When a 2D form of HfTe2 (in-plane εxx = εyy = +2%) is calculated with PW91 (remark: doubtful), the near-Fermi-level density of states (DOS, window half-width ≈ 0.2 eV) is 0.159 states/eV per atom.
When PbAg4Sb2 (R-3m) is calculated with r²SCAN, the V/N is 23.1 Å3/atom.
When AlCu (R-3m) (+1% biaxial strain in the (10-10) plane) is calculated with LDA (remark: doubtful), the Fermi velocity averaged over the Fermi surface is 7.768 10⁵ m/s.
When ordered MoS1.5Se0.5 (P3m1) (under +1.2% shear between [11-20] and [0001]) is calculated with r²SCAN, the computed band gap is 0.80 eV. As measured, MoS1.5Se0.5 (alloy, P63/mmc) has an optical gap of 1.79 eV (1 layer, photoluminescence).
When HfZrTi2O8 (I-4) (+1% biaxial strain in the (001) plane) is calculated with PBE, the V/N is 11.0 Å3/atom.
When LaYSc2O6 (P-3m1) is calculated with PBE, the effective mass of electrons is 0.98 m₀.
We ran PBEsol on CsCl-type CoSi (Pm-3m) and found that its V/N is 10.5 Å3/atom.
We ran rev-vdW-DF2 on CdGe2I6 (P-3m1) and found that its effective mass of electrons is 0.63 m₀.